Calculated properties

| Formula | Space group | System | measured | Functional | Remark | Result |
|---|---|---|---|---|---|---|
| CuO | P42/mmc | - | CuO (C2/c): density 6.4 g/cm³ (293 to 298 K) | PBE | - | a-axis lattice constant 2.944 Å; lattice constant c 5.160 Å; density 5.907 g cm⁻³; average nearest-neighbor distance ⟨dNN⟩ 1.957 Å; smallest interatomic separation 1.957 Å |
| Al₃In₂P₂As₃ | Cm | - | - | PBE | - | reciprocal of the direction-averaged inverse hole effective mass 0.203 m_0 |
| CoMnP | Pnma | (010) surface, 5.1 Å thick film | - | PBEsol | - | γ_surf 2.53 J m-2 |
| YH₃O₃ | P6₃ | Sc(Y), 1-in-4 replacement | - | r2SCAN | - | theoretical widest band gap in the vicinity of the Fermi level 4.654 eV; theoretical E_gap (HOMO-LUMO) 4.654 eV |
| CdMgTe₂ | I4̄2d | - | - | PBEsol | - | bulk modulus B0 38 GPa |
| ZnMg₄O₅ | Immm | - | - | SevenNet-l3i5 (machine-learned potential) | - | lowest zone-centre optic mode frequency (negative when imaginary) 130.5 cm^-1 |
| AgIn | - | (100) film, about 12 Å thick ({101} on the underlying tetragonal axes), with Sn for the outermost In | - | LDA (VWN) | - | theoretical E_gap 0.00 eV |
| GaAlInN₃ | Cc | - | - | PBEsol | - | reciprocal of the direction-averaged inverse hole effective mass 0.452 m_0; VRH shear modulus G 89.84 GPa; modulus of elasticity (Hill average) 230.0 GPa; max. Γ phonon freq. (computed cell) 690.8 cm^-1; E_mix (ref. InAl₂N₃ and InGa₂N₃, both Cmc21) 1.476 meV per atom; Poisson's ratio from the Hill-averaged bulk and shear moduli 0.280 |
| VTi₂C₃ | Immm | (001) surface, 4.5 Å thick film | - | PBEsol | - | average nearest-neighbor distance ⟨dNN⟩ 2.068 Å; film thickness (nucleus to nucleus) 2.934 Å; smallest interatomic separation 2.041 Å |
| face-centered cubic Ag | - | (001) surface, 12.2 Å thick film | bulk Ag (Fm-3m): band gap 0 eV (a metal, no gap) | rVV10 | - | theoretical E_gap 0.00 eV |
| TaTiZrN₃ | P3m1 | Hf(Ta), 1-in-4 replacement | - | PBEsol | - | a-axis lattice constant 3.104 Å; lattice constant c 7.611 Å; mean dopant-site bond length (CN = 6) 2.198 Å; ΔV/V (per-atom volumes) 0.826 % |
| face-centered cubic Co | - | (111) surface, 10.2 Å thick film | Co (fcc, Fm-3m): work function 5 eV | PBEsol | - | vacuum work function 5.11 eV |
| In₂AgCuS₄ | Ama2 | - | - | SevenNet-0+D3(BJ) (machine-learned potential) | - | VRH shear modulus G 11.38 GPa; modulus of elasticity (Hill average) 32.04 GPa; max. Γ phonon freq. (computed cell) 328.2 cm^-1; E_mix (ref. AgInS₂ and CuInS₂, both Ama2) 7.571 meV per atom; Poisson's ratio from the Hill-averaged bulk and shear moduli 0.408; longitudinal wave velocity of the polycrystalline aggregate 3.875 km s⁻¹ |
| SnSi₅C₄Ge₂ | P3m1 | Ga(Si) (site 3 of 5), 20% Ga doping | - | PBE | - | density of states within about 0.4 eV of the Fermi energy 0.112 states/eV per atom |
| HgCdTe₂ | P1 | Cuᵢ×, calculated in a cell of 24 atoms | - | PBE | - | max. displacement of host atoms 0.608 Å |
| PtSnS₃Se | P3m1 | Sb(Pt), (0001) biaxial strain ε∥ = -0.8% (ordered-cell indexing), 25% Sb | - | PBE+D3(BJ) | - | a-axis lattice constant 3.618 Å; lattice constant c 11.25 Å; mean dopant-site bond length (CN = 6) 2.598 Å; ΔV/V (per-atom volumes) 1.011 % |
| W₂SSe₃ | Pmn2₁ | 2D sheet, 2-layer | - | r2SCAN+D3(BJ) | doubtful | ionization potential 5.48 eV |
| monoclinic HfO2 | P21/c | (001) surface, 10.3 Å film | HfO2 (phase not stated): electron affinity 2.7 eV | PBEsol | - | CBM depth below vacuum 3.37 eV |
| BiScO₃ | R3c | Fe(Sc), 1-in-6 replacement | - | PBEsol | - | total magnetic moment per cell 5 μB; highest spin moment of any atom 4.128 μB |
| NbGe₂ | I4/mmm | (001) surface, 17.0 Å thick film | - | SevenNet-0 (machine-learned potential) | - | γ_surf 0.70 J m-2 |
| CdZn₃O₄ | P4̄3m | - | - | PBE | - | VRH shear modulus G 32.86 GPa; modulus of elasticity (Hill average) 90.23 GPa; max. Γ phonon freq. (computed cell) 491.5 cm^-1; E_mix (ref. ZnO and CdO, both F4̄3m) 22.52 meV per atom |
| beta-WP₂ | - | - | - | PBE | - | density of states within about 0.2 eV of the Fermi energy 0.184 states/eV per atom |
| Pr | Fm3̄m | - | Pr (α-dcph, P63/mmc): ordered moment 0.36 μB (for Pr) | PBEsol | - | density of states within about 0.2 eV of the Fermi energy 6.243 states/eV per atom; mean magnitude of the group velocity on the Fermi surface 1.440 10⁵ m/s; electron spin polarization in an energy window around EF 68.95 %; highest spin moment of any atom 1.611 μB |
| Sb₂Se₃ | Pnma | - | a = 11.788, b = 3.979, c = 11.635 Å (300 K, powder XRD, on the paper's own axes), density 5.81 g/cm³ (300 K) | PBE+D3(BJ) | - | a-axis lattice constant 11.68 Å; b-axis lattice constant 3.989 Å; lattice constant c 11.31 Å; density 6.056 g cm⁻³; average nearest-neighbor distance ⟨dNN⟩ 2.692 Å; average distance from Se to the nearest atom 2.699 Å |